Computed values

compound & space group & case & theory & remark & result & measured \\
\hline
Ge1 Si3 Ta1 W1(010) surface & Amm2 & 4.6 Å thin film & MS2 & - & N(E) within ~0.2 eV of E$_{F}$ 0.777 states/eV per atom & - \\
B2 Co1 Fe1(010) surface & Amm2 & 7.2 Å thin film & PBE & - & net magnetic moment μ 0.41 μB per atom & - \\
Mg3 S1 Te2(11$\bar{2}$0) surface & P3m1 & 4.4 Å thin film & HSE06@PBE & - & IP 6.27 eV & - \\
alpha-quartz SiO2 & P3121 & (0001) surface, 11.0 Å film & PBE & - & IP 8.36 eV & SiO2 (amorphous): ionisation energy = 9.4 eV \\
Mo1 O6 W1 & Pm & $\mathrm{Mo_{W}}^{×}$, 32 atoms/cell & rev-vdW-DF2 & - & average outward relaxation of the first-neighbor shell around the defect -0.008 angstrom; maximum atomic displacement in the host lattice 0.031 angstrom & - \\
ferroelectric NaNO$_{2}$ & - & - & PBEsol & - & cell volume per atom 13.3 Å³/atom & volume = 13.92 Å³/atom (diffraction) \\
B1 N1 & Fmm2 & sheet, 1L & r2SCAN & - & IP 6.05 eV & - \\
GeBiSbTe4 & - & neutral Te vacancy (next to 3 Ge) in a sheet, 28-atom cell & PBE & doubtful & conduction band minimum below the vacuum level 4.55 eV & - \\
GeSSe & P3m1 & sheet, 3 layers & r2SCAN+D3(BJ) & doubtful & conduction band minimum below the vacuum level 5.53 eV & - \\
Hf1 S4 Zr1 & C2/m & - & r2SCAN+D3(BJ) & - & cell volume per atom 22.5 Å³/atom & - \\
Al3GaP4 & Cm & (010) surface, 3.9 Å film & GLLB-SC & - & theoretical lowest direct bandgap 3.987 eV & - \\
ZrNi5 & F-43m & Cu substituting for Ni (16-fold site), 1 in 20 & PET-OMat-S (machine-learned potential) & - & substitutional energy -0.19 eV & - \\
Hf1 S2 Se2 Sn1 & Pm & sheet, number of layers: 2 & LAK & - & theoretical band-gap energy 0.00 eV & - \\
Ta1 W1(010) surface & Cmmm & 11.6 Å thin film & vdW-DF-cx & - & theoretical band-gap energy 0.00 eV & - \\
Mg2 S1 Se1 & R3m & $\mathrm{H_{i}}^{×}$, 32 atoms/cell & r2SCAN & doubtful & largest atomic spin magnetic moment 0.567 μB & - \\
Nb1 Ru2 Ti1(110) surface & Fm$\bar{3}$m & 4.4 Å thin film & r2SCAN & doubtful & N(E) within ~0.2 eV of E$_{F}$ 0.777 states/eV per atom & - \\